Calculated properties

When Ca1 I1 O6 Tl1 (P312, trigonal) is calculated with r2SCAN, the atomic volume is 14 Å³/atom.
We ran SevenNet-l3i5 (machine-learned potential) on Nb1 Pt1 (P4/nmm, tetragonal) and found that its B_0 is 220 GPa.
We ran MACE-MPA-0 (machine-learned potential) on Mg1 O3 Sn1 (P4/mbm, tetragonal) and found that its formation energy per atom is -1.9 eV atom⁻¹.
We ran PBEsol on Cd5 P4 Sr1 (P-3m1, trigonal) and found that its atomic volume is 22 Å³/atom.
We ran WC on Al4 Fe1 Ir2 (P42/mmc, tetragonal) (remark: doubtful: it includes the strain energy of another functional's geometry) and found that its ΔE relative to the I4/mmm configuration is -10.06 meV/atom.
We ran PBEsol on Mn3Pt (P-4m2) and found that its D(E) averaged from about 0.4 eV below to about 0.4 eV above E_F is 1.083 states/eV per atom and its highest spin magnetic moment among all atomic sites is 2.581 μB. Experimentally, Mn3Pt (Pm-3m) has an ordered moment of 3 μB (for Mn, 77 K, neutron powder diffraction).
When Zr2MnIr2NiAl2 (Fmm2) is calculated with GAM, the atomic volume is 15 Å³/atom.
We ran HISS on Cr5 V6 Zn1 (Immm, orthorhombic) and found that its D(E) averaged from about 0.4 eV below to about 0.4 eV above E_F is 0.624 states/eV per atom.
When IrTl2AsO8 (Cmmm) is calculated with r2SCAN, the net spin moment is 0.1 μ_B/atom.
When Mg1 Pb1 Te4 Zn2 (Amm2, orthorhombic) (on the lattice of MgCdZn2Te4) is calculated with r2SCAN, the electron effective mass is 0.20 m₀.
When CdHgZn2S3Se (Cm) is calculated with r2SCAN, the electron effective mass is 0.13 m₀.
When Mo1 N2 Ta1 (Pmm2, orthorhombic) (Pmm2 order with 17% unlike pairs) is calculated with BEEF-vdW, the D(E) averaged from about 0.4 eV below to about 0.4 eV above E_F is 0.365 states/eV per atom.